{"compound": "fluorite cadmium difluoride", "method": "DFT-PBE", "ω_TO(Γ) [1/cm]": 193, "measured": "zone-centre TO phonon = 202 cm⁻¹ (fluorite, single crystal, 295 K)"}
{"compound": "β-lithium aluminide", "space_group": "Fd-3m", "method": "DFT-PBEsol", "length of lattice vector a [Å]": 6.321, "measured": "a = 6.37 Å (δ, cubic)"}
{"compound": "spinel LiTi2O4", "space_group": "Fd-3m", "method": "r²SCAN+D3", "remark": "the same as without the splitting, since it is a metal in r²SCAN+D3", "highest phonon frequency as q → 0 including the nonanalytic term [1/cm]": 645}
{"compound": "Nb2CAs MAX phase", "space_group": "P63/mmc", "method": "vdW-DF-cx", "stiffness matrix element C33 [GPa]": 356, "stiffness matrix element C44 [GPa]": 180, "stiffness matrix element C66 [GPa]": 116}
{"compound": "L12 NbRh3", "method": "vdW-DF3-opt2", "rigidity modulus μ of the isotropic aggregate [GPa]": 157, "tensile modulus (isotropic) [GPa]": 393, "isotropic Poisson's ratio": 0.256, "stiffness matrix element C11 [GPa]": 424, "stiffness matrix element C12 [GPa]": 191, "stiffness matrix element C13 [GPa]": 191}
{"compound": "CeS", "space_group": "Fm-3m", "method": "r²SCAN0", "remark": "in its own antiferromagnetic order", "magnetic moment [μB per atom]": 0.0}
{"compound": "Nb", "space_group": "Im-3m", "method": "DFT-PBEsol", "mean atomic volume [Å³/atom]": 18, "measured": "volume = 17.98 Å³/atom (diffraction)"}
{"compound": "YAB (yttrium aluminium borate)", "space_group": "R32", "method": "DFT-PBEsol", "length of lattice vector a [Å]": 9.300, "lattice constant c [Å]": 7.209, "measured": "a = 9.295, c = 7.243 Å (huntite type, single crystal, X-ray diffraction)"}
{"compound": "β-K2SO4-type thallous selenate", "method": "DFT-r2SCAN", "cohesion energy [eV atom⁻¹]": 3.47}
{"compound": "potassium iodide (KI)", "space_group": "Fm-3m", "method": "MS2", "incompressibility [GPa]": 12, "measured": "bulk modulus = 11.9 GPa (single crystal, 298 K, from single-crystal elastic constants)"}
{"compound": "infinite-layer LaNiO2", "method": "revPBE", "stiffness matrix element C33 [GPa]": 229, "stiffness matrix element C44 [GPa]": 34.5, "stiffness matrix element C66 [GPa]": 75.2}
{"compound": "HfMo2", "space_group": "Fd-3m", "method": "vdW-DF-cx", "magnetic moment [μB per atom]": 0.0}
{"compound": "PbCl2-type thorium disulphide", "method": "DFT-HSE06", "length of lattice vector a [Å]": 7.248, "length of lattice vector b [Å]": 4.293, "lattice constant c [Å]": 8.608, "measured": "a = 7.267, b = 4.273, c = 8.615 Å (diffraction, on the paper's own axes)"}
{"compound": "K2CrO4", "space_group": "Pnma", "method": "revPBE+D3", "E_form [eV atom⁻¹]": -2.0, "measured": "formation enthalpy = -1414 kJ/mol, or -2.094 eV/atom"}
{"compound": "NbIr", "space_group": "P4/mmm", "method": "PBE+D3", "mean atomic volume [Å³/atom]": 16, "measured": "volume = 15.68 Å³/atom (diffraction)"}
{"compound": "antifluorite Li2Se", "space_group": "Fm-3m", "method": "DFT-r2SCAN", "length of lattice vector a [Å]": 5.991, "measured": "a = 6.002 Å (antifluorite)"}
{"compound": "BiCdO2Cl", "space_group": "P21/m", "method": "LAK", "length of lattice vector a [Å]": 6.259, "length of lattice vector b [Å]": 4.199, "lattice constant c [Å]": 7.698, "β [degrees]": 100.73, "measured": "a = 7.588, b = 4.14, c = 6.059 Å (293 K, powder X-ray diffraction, on the paper's own axes)"}
{"compound": "B2 IrAl", "space_group": "Pm-3m", "method": "DFT-r2SCAN", "length of lattice vector a [Å]": 2.996, "measured": "a = 2.988 Å (polycrystal, X-ray diffraction)"}
{"compound": "BiMn2O5", "space_group": "Pbam", "method": "DFT-PBE", "mean atomic volume [Å³/atom]": 12, "measured": "volume = 11.59 Å³/atom (diffraction)"}
{"compound": "cubic mercury(II) telluride", "space_group": "F-43m", "method": "B3LYP", "remark": "without LO-TO splitting", "maximum zone-center phonon frequency (no LO-TO splitting) [1/cm]": 90, "measured": "HgTe (zinc blende, F-43m): highest zone-centre phonon = 116 cm⁻¹ (film, 1.5 K, resonant Raman scattering)"}
{"compound": "zirconium(IV) oxide (ZrO2)", "space_group": "P42/nmc", "system": "r2SCAN-optimized structure", "method": "r²SCAN with independent particles and G0W0's gap, at long wavelengths", "optical index n": 2.13, "refractive index anisotropy (Δn)": 0.0985, "measured": "ZrO2 (phase not stated): size of the birefringence = 0.07; ZrO2 (tetragonal, P42/nmc): refractive index = 2.05 (film, visible region, approximate)"}
{"compound": "LB4 (Li2B4O7)", "space_group": "I41cd", "method": "DFT-PBEsol", "remark": "of the electrons alone, at long wavelengths", "optical index n": 1.62, "refractive index anisotropy (Δn)": 0.0587, "measured": "refractive index = 1.5968 (at 1100 nm, in the basal plane, 293 K), size of the birefringence = 0.055 (at 1014 nm)"}
{"compound": "B1 lanthanum monosulphide", "method": "DFT (LDA)", "E_form [eV atom⁻¹]": -2.3, "measured": "formation enthalpy = -456 kJ/mol (298 K)"}
{"compound": "CsNO3", "space_group": "P31", "method": "BEEF-vdW", "mean atomic volume [Å³/atom]": 20, "measured": "volume = 18.00 Å³/atom (diffraction)"}
{"compound": "BaMnO3", "space_group": "P63mc", "method": "revPBE", "remark": "in its own antiferromagnetic order", "magnetic moment [μB per atom]": 0.0}
{"compound": "half-Heusler MnPtSn", "method": "HSE06, corrected for spin-orbit coupling", "E_form [eV atom⁻¹]": -0.6}
{"compound": "Na7Co2O6", "space_group": "C2/c", "method": "r²SCAN0", "length of lattice vector a [Å]": 14.319, "length of lattice vector b [Å]": 5.724, "lattice constant c [Å]": 10.554, "β [degrees]": 105.24}
{"compound": "SrCu2O2", "space_group": "I41/amd", "method": "DFT-r2SCAN", "E_form [eV atom⁻¹]": -1.5}
{"compound": "rock-salt ytterbium(II) sulfide", "method": "HSE06+D3", "remark": "without LO-TO splitting", "maximum zone-center phonon frequency (no LO-TO splitting) [1/cm]": 209, "measured": "zone-centre TO phonon = 203 cm⁻¹ (77 K, IR)"}
{"compound": "chalcopyrite zinc tin diphosphide", "space_group": "I-42d", "method": "DFT-HSE06", "length of lattice vector a [Å]": 5.670, "lattice constant c [Å]": 11.339, "measured": "a = 5.65, c = 11.3 Å (chalcopyrite, 298 K)"}
{"compound": "inverse Heusler Fe2CoSi", "method": "PBE+D3", "mean atomic volume [Å³/atom]": 11}
{"compound": "scheelite-type PbWO4", "space_group": "I41/a", "method": "r²SCAN0", "stiffness matrix element C33 [GPa]": 104, "stiffness matrix element C44 [GPa]": 26.4, "stiffness matrix element C66 [GPa]": 41.9}